DFT results

According to r2SCAN meta-GGA, Zr$_{2}$Ru$_{5}$InB$_{2}$ (P4/mbm) has a rigidity modulus of 108 GPa, an elastic modulus of 280 GPa, a transverse contraction ratio of 0.30, a theoretical density of 9.80 g/cm3, a bulk modulus under hydrostatic loading of 232 GPa and an A$_{U}$ of 0.16. According to r2SCAN+rVV10, C$_{11}$H$_{7}$N$_{5}$ (Cc) has a rigidity modulus of 4.5 GPa, an elastic modulus of 12.2 GPa, a transverse contraction ratio of 0.35, a theoretical density of 1.51 g/cm3, a bulk modulus under hydrostatic loading of 12.8 GPa and an A$_{U}$ of 3.5. Experiment gives Zr2Ni (I4/mcm) a density of 7.234 g/cm³ (single crystal, 293 K) and a bulk modulus of 119 GPa (CuAl2 type (C16), extrapolated to 0 K). Experiment gives Zr2Ni (I4/mcm) a Young's modulus of 76.82 GPa (polycrystal, film, nanoindentation). At the r2SCAN meta-GGA level, C16 Zr$_{2}$Ni shows a rigidity modulus of 17.8 GPa, an elastic modulus of 51.0 GPa, a transverse contraction ratio of 0.43, a theoretical density of 7.29 g/cm3, a bulk modulus under hydrostatic loading of 122 GPa and an A$_{U}$ of 3.5. At the r2SCAN+rVV10 level, C$_{7}$H$_{3}$BrFNO$_{3}$ (P2$_{1}$) shows a rigidity modulus of 7.5 GPa, an elastic modulus of 19.4 GPa, a transverse contraction ratio of 0.29, a theoretical density of 2.17 g/cm3, a bulk modulus under hydrostatic loading of 14.3 GPa and an A$_{U}$ of 5.7.